DFT-PBE run on CoLiCsF4 [P4/mmm, No. 123] (remark: not the ground state) finished: calculated density = 3.844 g/cm³, avg. NN distance rNN = 2.195 Å, lattice parameter a = 4.084 Å, c = 7.116 Å, avg. NN distance at the Co site (6 neighbors) = 2.023 Å
DFT-PBE run on GaSc4Al2N7 [I4mm] finished: calculated density = 4.513 g/cm³, avg. NN distance rNN = 2.075 Å, lattice parameter a = 3.129 Å, c = 30.18 Å, avg. NN distance at the Ga site (6 neighbors) = 2.166 Å
PBE+D3(BJ) run on FeSbS4 [P-6m2, No. 187] finished: calculated density = 4.485 g/cm³, avg. NN distance rNN = 2.473 Å, lattice parameter a = 3.398 Å, c = 11.32 Å, avg. NN distance at the Sb site (6 neighbors) = 2.631 Å
DFT-PBE run on GaAlY2N4 [Pm, No. 6] finished: calculated density = 4.631 g/cm³, avg. NN distance rNN = 2.016 Å, lattice parameter a = 6.555 Å, lattice constant b = 3.496 Å, c = 10.34 Å, angle β between the conventional lattice vectors a and c = 90.13 deg
DFT (r2SCAN) run on Na2GeS3 [Cmc21, No. 36] finished: calculated density = 2.393 g/cm³, avg. NN distance rNN = 2.389 Å, lattice parameter a = 13.15 Å, lattice constant b = 7.732 Å, c = 5.864 Å, avg. NN distance at the Na site (4 neighbors) = 2.813 Å; vs measured: Na2GeS3 (monoclinic, P21/c): density = 2.51 g/cm³
DFT-PBE run on Ta2O5 [Cmmm, No. 65] finished: calculated density = 7.410 g/cm³, avg. NN distance rNN = 1.949 Å, lattice parameter a = 3.871 Å, lattice constant b = 13.15 Å, c = 3.891 Å, d_min(Ta–any atom) = 1.915 Å; vs measured: Ta2O5 (α, tetragonal): density = 8.53 g/cm³ (X-ray)
DFT-PBE run on ordered Mg0.25Zn0.75O [Pmc21, No. 26], Pmc21-type order, 42% pairs of dissimilar atoms finished: calculated density = 4.783 g/cm³, avg. NN distance rNN = 1.994 Å, lattice parameter a = 3.297 Å, lattice constant b = 11.37 Å, c = 5.269 Å
DFT-PBEsol run on A15 OsMo3, +2.4% biaxial strain parallel to (001) finished: calculated density = 12.75 g/cm³, avg. NN distance rNN = 2.554 Å, shortest Os–neighbor distance in the first coordination shell = 2.744 Å, d_max from Os to its first coordination shell = 2.827 Å, out-of-plane strain ε⊥ for the (001) orientation = -1.567 %; vs measured: unstrained OsMo3 (Pm-3n): density = 13.1 g/cm³ (approximate)
DFT-PBEsol run on A15 PbNb3 [Pm-3n, No. 223] finished: calculated density = 10.82 g/cm³, avg. NN distance rNN = 2.730 Å, lattice parameter a = 5.303 Å, avg. NN distance at the Pb site (12 neighbors) = 2.965 Å; vs measured: a = 5.27 Å (Cr3Si type)
DFT (r2SCAN) run on NbTaTiN3 [C2/m, No. 12] finished: calculated density = 9.744 g/cm³, avg. NN distance rNN = 2.145 Å, lattice parameter a = 5.325 Å, lattice constant b = 9.301 Å, c = 5.318 Å, angle β between the conventional lattice vectors a and c = 109.7 deg
DFT (LDA) run on Al6AsSb5 [P3m1] finished: calculated density = 4.221 g/cm³, avg. NN distance rNN = 2.599 Å, lattice parameter a = 4.281 Å, c = 20.96 Å, avg. NN distance at the Al site (4 neighbors) = 2.622 Å
DFT-PBE run on FeCuIr4Se8 [F-43m], +1% uniaxial strain along [001] (remark: not the ground state) finished: calculated density = 8.804 g/cm³, avg. NN distance rNN = 2.470 Å, shortest Se–neighbor distance in the first coordination shell = 2.449 Å, d_max from Se to its first coordination shell = 2.529 Å, average transverse strain = -0.305 %
DFT-PBE run on Sc2BaSi2 [P4mm, No. 99] finished: calculated density = 2.795 g/cm³, avg. NN distance rNN = 2.786 Å, lattice parameter a = 4.814 Å, c = 7.268 Å, mean distance between the Ba site and its first-shell neighbors = 3.225 Å
DFT-PBEsol run on cubic PbCsF3 finished: calculated density = 5.938 g/cm³, avg. NN distance rNN = 2.602 Å, lattice parameter a = 4.807 Å, avg. NN distance at the F site (2 neighbors) = 2.403 Å; vs measured: density = 6 g/cm³, a = 4.803 Å (298 K, neutron powder diffraction)
DFT-PBEsol run on CuBa2Te3 [P-6, No. 174], external pressure of 6 GPa finished: calculated density = 5.685 g/cm³, avg. NN distance rNN = 2.693 Å, shortest Cu–neighbor distance in the first coordination shell = 2.434 Å, d_max from Cu to its first coordination shell = 2.434 Å, (V − V0)/V0 = -25.13 %
DFT-PBE run on SrHfO3 [Imma] finished: calculated density = 7.457 g/cm³, avg. NN distance rNN = 2.181 Å, lattice parameter a = 5.839 Å, lattice constant b = 8.198 Å, c = 5.845 Å, avg. NN distance at the Hf site (6 neighbors) = 2.097 Å; vs measured: SrHfO3 (orthorhombic perovskite, Pnma): density = 7.6 g/cm³
DFT-PBEsol run on VMn [Pm-3m], -3% biaxial strain in the (001) plane finished: calculated density = 8.044 g/cm³, avg. NN distance rNN = 2.423 Å, shortest V–neighbor distance in the first coordination shell = 2.423 Å, d_max from V to its first coordination shell = 2.423 Å, out-of-plane strain ε⊥ for the (001) orientation = 1.717 %
DFT-PBE run on CoPtCu2 [Cmmm] finished: calculated density = 12.24 g/cm³, avg. NN distance rNN = 2.590 Å, lattice parameter a = 5.181 Å, lattice constant b = 7.438 Å, c = 2.683 Å, avg. NN distance at the Pt site (12 neighbors) = 2.634 Å
DFT-PBEsol run on WZrO5 [I4mm, No. 107], external pressure of 15 GPa finished: calculated density = 5.822 g/cm³, avg. NN distance rNN = 1.828 Å, shortest O–neighbor distance in the first coordination shell = 1.712 Å, d_max from O to its first coordination shell = 1.993 Å, (V − V0)/V0 = -25.75 %
DFT-PBEsol run on Rh2MnO4 [Fd-3m, No. 227], +1.2% biaxial strain parallel to (001) finished: calculated density = 6.868 g/cm³, avg. NN distance rNN = 2.030 Å, shortest Rh–neighbor distance in the first coordination shell = 2.043 Å, d_max from Rh to its first coordination shell = 2.051 Å, out-of-plane strain ε⊥ for the (001) orientation = -1.539 %
DFT-PBEsol run on ordered HgS0.5Se0.5 [P3m1, No. 156] finished: calculated density = 7.785 g/cm³, avg. NN distance rNN = 2.581 Å, lattice parameter a = 4.256 Å, c = 6.966 Å, avg. NN distance at the Hg site (4 neighbors) = 2.609 Å
DFT (r2SCAN) run on marcasite RuP2 finished: calculated density = 6.199 g/cm³, avg. NN distance rNN = 2.272 Å, lattice parameter a = 5.111 Å, lattice constant b = 5.899 Å, c = 2.897 Å, avg. NN distance at the P site (4 neighbors) = 2.333 Å; vs measured: density = 6.26 g/cm³ (loellingite, 298 K), a = 5.117, b = 5.891, c = 2.871 Å (diffraction, on the paper's own axes)
DFT (LDA) run on Zr2SrBaO6 [Pmm2, No. 25] finished: calculated density = 5.917 g/cm³, avg. NN distance rNN = 2.192 Å, lattice parameter a = 4.125 Å, lattice constant b = 5.841 Å, c = 5.863 Å, avg. NN distance at the Sr site (4 neighbors) = 2.745 Å
DFT-PBEsol run on SrFCl [P63/mmc] finished: calculated density = 3.898 g/cm³, avg. NN distance rNN = 2.634 Å, lattice parameter a = 4.119 Å, c = 8.237 Å, avg. NN distance at the Cl site (12 neighbors) = 3.146 Å